Calculated properties

We ran DFT (r2SCAN) on hexagonal MoMnP$_{2}$ [P6$_{3}$/mmc] (non-spin-polarized) and found that its V/N is 13.2 A^3/atom.
We ran r2SCAN+U+rVV10 on AgMnF5 [P-1, no. 2] and found that its V/N is 13.2 A^3/atom.
We ran r2SCAN+rVV10 on RhTeBr [C2/m] and found that its V/N is 25.1 A^3/atom.
When Dy2SiPo [R-3m] is calculated with DFT (r2SCAN) (remark: 4f moments left out), the magnetic moment per atom is 0.00 μB per atom.
We ran r2SCAN+U on NaMn2O4 [Imma] and found that its V/N is 11.2 A^3/atom.
When orthorhombic Te [F222] is calculated with DFT (PBE), the formation energy per atom is 0.06 eV atom⁻¹. As measured, Te (amorphous) has a formation enthalpy of 2.7 kcal/mol (298 K, amorphous precipitate).
When tetragonal KLa$_{2}$Cl$_{5}$ [I4/mcm] is calculated with HSE06+D3, the calculated bandgap energy is 0.76 eV.
When RbSn2Cl5 [I4/mcm] is calculated with hybrid DFT (HSE06), the calculated bandgap energy is 3.78 eV.
We ran a learned potential, on a structure that the potential relaxed and DFT didn't on rhombohedral Na$_{3}$GeO$_{3}$ [R$\bar{3}$] and found that its MLIP-relaxed volume (no DFT relaxation) is 14.49 A^3/atom, its E$_{f}$ (MLIP energy and geometry, not DFT-relaxed) is -1.859 eV atom⁻¹ and its ML-potential decomposition energy (negative if stable, structure relaxed by the potential and not by DFT) is 49 meV per atom.
When La4CoO8 [Cmmm] is calculated with r2SCAN+U, the formation energy per atom is -3.11 eV atom⁻¹.
When cubic YNiSb [F$\bar{4}$3m] is calculated with DFT (PBE), the V/N is 21.5 A^3/atom. As measured, YNiSb (F-43m) has a volume of 20.96 Å³/atom (diffraction).
When Ni2MnTeO6 [R3] is calculated with r2SCAN+U, the formation energy per atom is -1.43 eV atom⁻¹.
We ran DFT (r2SCAN) on cubic Li$_{4}$Co$_{3}$H$_{12}$ [Im$\bar{3}$m] and found that its maximum on-site magnetic moment is 0.34 μB, its magnetic polarization J is 0.09 T, its absolute DOS spin polarization at E$_{F}$ is 100 % and its energy of the lowest non-ferromagnetic order relative to the ferromagnetic state is 21 meV per magnetic atom.
We ran DFT (r2SCAN) on cubic YHg [Pm$\bar{3}$m] (non-spin-polarized) and found that its formation energy per atom is -0.59 eV atom⁻¹.
We ran DFT (PBE) on orthorhombic EuPtIn [Pnma] and found that its maximum on-site magnetic moment is 6.69 μB, its magnetic polarization J is 0.00 T, its absolute DOS spin polarization at E$_{F}$ is 0.0 % and its energy of the lowest non-ferromagnetic order relative to the ferromagnetic state is -1 meV per magnetic atom.
When orthorhombic Sr$_{2}$Ni$_{2}$GeP [Pnma] is calculated with r2SCAN+rVV10, the formation energy per atom is -0.70 eV atom⁻¹.
When monoclinic Ti$_{2}$VC$_{2}$ [Cm] is calculated with DFT (r2SCAN), the formation energy per atom is -0.81 eV atom⁻¹.
We ran r2SCAN+rVV10 on trigonal TlHgCl$_{3}$ [P3$_{1}$21] and found that its crystallographic density D$_{x}$ is 5.96 g/cm³, its E$_{hull}$ (compound itself excluded from the hull) is 41 meV per atom and its cohesive energy of the solid is 2.39 eV atom⁻¹.
We ran hybrid DFT (HSE06) on orthorhombic Ba$_{2}$TaIrSe$_{6}$ [Pnnm] and found that its calculated E$_{g}$^dir is 1.01 eV.
We ran r2SCAN+D4 on P2O2F4 [Cc] and found that its crystallographic density D$_{x}$ is 2.31 g/cm³.
We ran DFT (r2SCAN) on orthorhombic VRh$_{3}$Ge$_{2}$ [Pmn2$_{1}$] and found that its formation energy per atom is -0.51 eV atom⁻¹.
We ran DFT (r2SCAN) on tetragonal CoZnAl$_{2}$ [P4$_{2}$/mnm] and found that its magnetic moment per atom is 0.00 μB per atom.
We ran DFT (PBE) on Li2PdSn [F-43m] and found that its V/N is 16.2 A^3/atom.
We ran optB86b-vdW on triclinic H$_{3}$Br$_{3}$O$_{2}$ [P1] and found that its V/N is 20.8 A^3/atom.